According to HSE06, orthorhombic Li8As2Se (space group Immm, No. 71) has a theoretical least direct gap of 1.84 eV and a theoretical band gap with spin-orbit coupling of 1.84 eV.

At the HSE06 level, Na2USnTe4 (space group P2/m) shows a theoretical least direct gap of 0.87 eV.

According to HSE06, orthorhombic CaKI3 (space group Cmcm, No. 63) has a theoretical least direct gap of 4.77 eV, a theoretical band gap with spin-orbit coupling of 4.31 eV and a theoretical least direct gap with spin-orbit coupling of 4.45 eV.

At the HSE06 level, C3H9Cl2CuNO2 (space group P21/c) shows a theoretical least direct gap of 3.45 eV.

According to r2SCAN, orthorhombic AlBiSr2S5 (space group Cmc2_1, No. 36) has a theoretical least direct gap of 2.60 eV and a theoretical band gap with spin-orbit coupling of 1.91 eV.

At the HSE06 level, triclinic C8H19ClGaN (space group P-1, No. 2) shows a theoretical least direct gap of 5.97 eV and a theoretical band gap with spin-orbit coupling of 5.97 eV.

At the HSE06 level, AgAlCr4Se8 (space group F-43m) shows a theoretical least direct gap of 1.40 eV.

At the HSE06 level, Na3Ba2NpS6 (space group C2/m) shows a theoretical least direct gap of 1.90 eV.

According to HSE06, triclinic ZnBaSi3O8 (space group P-1, No. 2) has a theoretical least direct gap of 6.04 eV and a theoretical band gap with spin-orbit coupling of 6.03 eV.

At the HSE06 level, cubic Pd3CaO4 (space group Pm-3n, No. 223) shows a theoretical least direct gap of 0.34 eV, a theoretical band gap with spin-orbit coupling of 0.26 eV and a theoretical least direct gap with spin-orbit coupling of 0.26 eV. Experiment gives it a band gap of 0.25 eV (cubic NaPt3O4-type, ceramic, transport measurements).

At the r2SCAN+rVV10 level, monoclinic C6H6S6 (space group P2_1/c, No. 14) shows a theoretical least direct gap of 2.49 eV.

According to HSE06, trigonal Tl4As2O7 (space group P-3m1, No. 164) has a theoretical least direct gap of 3.63 eV, a theoretical band gap with spin-orbit coupling of 3.25 eV and a theoretical least direct gap with spin-orbit coupling of 3.53 eV.

At the HSE06 level, In2CrCl2F2 (space group P-1) shows a theoretical least direct gap of 2.53 eV.

At the HSE06 level, rhombohedral InAgS2 (space group R-3m, No. 166) shows a theoretical least direct gap of 2.11 eV and a theoretical band gap with spin-orbit coupling of 1.94 eV. As measured, InAgS2 (chalcopyrite, I-42d) has a band gap of 1.9 eV (direct, at unspecified low temperature, electroreflectance).

At the HSE06 level, monoclinic BiLuCl6 (space group C2, No. 5) shows a theoretical least direct gap of 5.05 eV, a theoretical band gap with spin-orbit coupling of 3.83 eV and a theoretical least direct gap with spin-orbit coupling of 3.92 eV.

According to HSE06, monoclinic InKRb2Br4 (space group P2/m, No. 10) has a theoretical least direct gap of 3.93 eV and a theoretical band gap with spin-orbit coupling of 3.80 eV.